Task: estimate the PET-OMat-S (machine-learned potential) result for La4MnFeCo2Si4 in I-42m.
Answer: K0 27 GPa

Task: estimate the HSE06 result for the trigonal ordered PbS0.5Se0.5(11-20) surface in P3m1 (8.4 Å thick film).
Answer: calculated Eg^dir 1.562 eV
Experimentally, bulk PbS0.5Se0.5 (alloy, Fm-3m) has a band gap of 0.33 eV (300 K).

Q: What does GGA-PBE give for the tetragonal ordered Mg0.5Hg0.5S(1 1 0) surface in P4/mmm (10.9 Å thick film)?
A: The average nearest-neighbor distance is 2.637 Å, the slab thickness d between the centres of the outermost atoms is 8.527 Å and the min. internuclear distance is 2.512 Å.

Q: What does SevenNet-0 (machine-learned potential) give for orthorhombic Zr2TaNb2N5 in Imm2?
A: The formation energy per atom is -1.25 eV atom⁻¹.